[r2SCAN+D3(BJ)] Sn3SSe5 (space group R3), +1.2% shear strain between [1-100] and [11-20]: computed smallest direct gap = 1.137 eV [expt.: unstrained Sn3SSe5 (alloy, P-3m1): optical gap 1.41 eV (300 K, piezoreflectance)]
[r2SCANh] PbO (space group Pnma), (100) biaxial strain, ε = -1%: computed smallest direct gap = 2.890 eV [expt.: unstrained PbO (P4/nmm): smallest direct gap 2.84 eV (300 K, optical absorption)]
[PBEsol] In₃Al₂NSb₄ (space group R3m): density of states within about 0.2 eV of the Fermi level = 0.172 states/eV per atom, shear modulus (Hill average) = 16.14 GPa, Young's modulus (Hill average) = 43.79 GPa, elastic constant C11 = 66.91 GPa, elastic constant C12 = 43.05 GPa, elastic constant C13 = 35.19 GPa
[optB88-vdW] LuZr₂N₃ (space group P-3m1): density of states within about 0.2 eV of the Fermi level = 0.269 states/eV per atom
[r²SCAN] WZnAl2 (space group I-4m2), -1% biaxial strain in the (001) plane: volume = 14.3 Å³ per atom
[PBEsol] In₂Se (space group P-3m1), -1.5% biaxial (11-20) strain at constant perpendicular cell length: density of states within about 0.2 eV of the Fermi level = 0.314 states/eV per atom, mean Fermi velocity = 9.259 10⁵ m/s, energy relative to the unstrained cell = 3.532 meV/atom, mean in-plane stress, positive in tension = -1.494 GPa
[PBEsol] Y₃PdIn₂Al₃ (space group P-62m): elastic constant C33 = 147.0 GPa, elastic constant C44 = 78.67 GPa, Poisson's ratio (Hill average) = 0.228, longitudinal speed of sound in a polycrystal = 5.228 km/s, transverse speed of sound in a polycrystal = 3.105 km/s, elastic Debye temperature = 369.0 K
[MACE-MPA-0 (machine-learned potential)] Sr₂CuZn (space group R3m): shear modulus (Hill average) = 10.76 GPa, Young's modulus (Hill average) = 27.41 GPa, elastic constant C11 = 41.27 GPa, elastic constant C12 = 14.62 GPa, elastic constant C13 = 10.55 GPa, elastic constant C33 = 30.35 GPa
[PBEsol] YTiAl₄ (space group F-43m): lowest optical phonon at the zone centre (negative if imaginary) = 153.7 cm⁻¹, electron-phonon coupling constant λ = 0.112, electrons' mean free path at 300 K = 13.79 nm
[rVV10+SOC] Zr3S2Se4 (space group P-3m1): lowest optical phonon at the zone centre (negative if imaginary) = 21.53 cm⁻¹
[r²SCAN] ordered GaAs₀.₅Sb₀.₅ (space group Pmm2): computed smallest direct gap = 0.163 eV [expt.: GaAs0.5Sb0.5 (alloy, F-43m): band gap 0.81 eV]
[HSE06] NbCo₂Cu (space group P4/mmm): Poisson's ratio (Hill average) = 0.293, longitudinal speed of sound in a polycrystal = 6.282 km/s, transverse speed of sound in a polycrystal = 3.399 km/s, elastic Debye temperature = 493.6 K